{"compound": "RuK2Cl4Br2(101) slab", "space_group": "I4/mmm", "system": "film 11.4 angstroms in thickness", "method": "vdW-DF-C09", "total magnetic moment per atom [Bohr magnetons per atom]": 0.22}
{"compound": "Ru2Ge3", "space_group": "P-4c2", "system": "Ag substituting for Ru (site 1 of 3), 1 in 16", "lab value": "undoped Ru2Ge3 (high-temperature, P-4c2): band gap = 0.34 eV (thermal gap)", "method": "DFT-r2SCAN", "theoretical max. energy gap near EF [eV]": 0.219, "theoretical energy separation between the highest filled and lowest empty states [eV]": 0.000}
{"compound": "VTi3C2P2", "space_group": "P3m1", "system": "Nb_{V} center, 1 of 4 replaced", "method": "DFT-HSE06", "mean density of states in a window of roughly ±0.4 eV centred on EF [states/eV per atom]": 0.324}
{"compound": "CoV5", "space_group": "Cmmm", "system": "Va_{V}^{×} center (next to 4 Co and 4 V), 36 atoms/cell", "method": "BEEF-vdW", "mean density of states in a window of roughly ±0.4 eV centred on EF [states/eV per atom]": 1.220}
{"compound": "IrNb", "space_group": "P4/mmm", "system": "Al_{Nb} center, with 25% aluminum", "method": "DFT-HSE06", "mean density of states in a window of roughly ±0.4 eV centred on EF [states/eV per atom]": 0.481}
{"compound": "WMo3S2Se6", "space_group": "Pm", "system": "V substituting for Mo (site 2 of 3), 1 in 6", "method": "r2SCAN+rVV10", "ΔE_sub [eV]": 0.07}
{"compound": "Al3ZnCo2", "space_group": "P4/mmm", "method": "r2SCAN+rVV10", "V/N [Å³/atom]": 12.4}
{"compound": "VPt3", "space_group": "P63/mmc", "system": "(0001) surface, 4.5 Å film", "method": "DFT-r2SCAN", "total magnetic moment per atom [Bohr magnetons per atom]": 0.34}
{"compound": "FeCoGa", "space_group": "I4mm", "system": "(100) surface, 5.7 Å film", "method": "BEEF-vdW", "remark": "doubtful", "spin polarisation near the Fermi level [%]": -47.28}
{"compound": "CuAg4(110) slab", "space_group": "C2/c", "system": "film 8.7 angstroms in thickness", "method": "DFT-PBEsol", "remark": "doubtful", "mean density of states in a window of roughly ±0.2 eV centred on EF [states/eV per atom]": 0.332}
{"compound": "Ti5Co3", "space_group": "P4/mmm", "system": "Ni substituting for Co (13-fold site), 1 in 12", "method": "DFT-r2SCAN", "ΔE_sub [eV]": 0.16}
{"compound": "Pb2GeTe2Se", "space_group": "C2/c", "method": "DFT (LDA)", "remark": "doubtful: it includes the strain energy of another functional's geometry", "alloy formation enthalpy from the Immm parent compounds Pb2GeTe3 and Pb2GeSe3 [meV per atom]": 6.484}
{"compound": "ScInSe2", "space_group": "R-3m", "system": "(11-20) surface, 5.8 Å film", "method": "MS2", "theoretical band gap [eV]": 0.57}
{"compound": "W2O3", "space_group": "R-3c", "method": "DFT-PBEsol", "V/N [Å³/atom]": 10.5}
{"compound": "BiIn", "space_group": "P4/nmm", "lab value": "a = 5.01, c = 4.782 Å (300 K, quoted from Kubiak and Janczak)", "method": "DFT-r2SCAN", "unit-cell parameter a [angstrom]": 4.889, "length of lattice vector c [angstrom]": 5.263}
{"compound": "Cr2Ag2SiS6", "space_group": "C2/m", "method": "DFT-r2SCAN", "remark": "not the ground state", "maximum local spin moment [μ_B]": 2.853}
{"compound": "Zr3Hf4C2N5", "space_group": "P1", "system": "Hf_{Zr}^{×} center (site 2 of 3), 42 atoms/cell", "method": "DFT-r2SCAN", "mean density of states in a window of roughly ±0.4 eV centred on EF [states/eV per atom]": 0.263}
{"compound": "NiCuTe4", "space_group": "P2/m", "method": "DFT (LDA)", "mean density of states in a window of roughly ±0.4 eV centred on EF [states/eV per atom]": 0.562}
{"compound": "Nb2GaN", "space_group": "P63/mmc", "system": "neutral Ar interstitial, 32-atom cell", "method": "DFT-r2SCAN", "mean density of states in a window of roughly ±0.4 eV centred on EF [states/eV per atom]": 0.415}
{"compound": "PbBAsO5", "space_group": "P31", "system": "B_{i}^{×} center, 24-atom host supercell, chemical potentials taken from the elemental phases", "method": "WC", "remark": "doubtful: it includes the strain energy of another functional's geometry", "E_form [eV]": -1.53}
{"compound": "W3Ta", "space_group": "P4/mmm", "system": "Nb_{W} center (next to 8 W), 1 of 24 replaced", "method": "DFT-HSE06", "remark": "doubtful: it includes the strain energy of another functional's geometry", "ΔE_sub [eV]": -0.01}
{"compound": "GaCoFe2", "space_group": "P4/mmm", "method": "DFT-r2SCAN", "mean density of states in a window of roughly ±0.4 eV centred on EF [states/eV per atom]": 0.512, "spin polarisation near the Fermi level [%]": -30.80, "maximum local spin moment [μ_B]": 2.783}
{"compound": "PtMoHf2Si2", "space_group": "Pmc21", "system": "Ge_{Si} center (site 1 of 2), 1 of 8 replaced", "method": "DFT-HSE06", "mean density of states in a window of roughly ±0.4 eV centred on EF [states/eV per atom]": 0.417}
{"compound": "PdTi2N(11-20) slab", "space_group": "P63/mmc", "system": "film 4.4 angstroms in thickness", "method": "DFT-r2SCAN", "E_vac − EF [eV]": 3.67}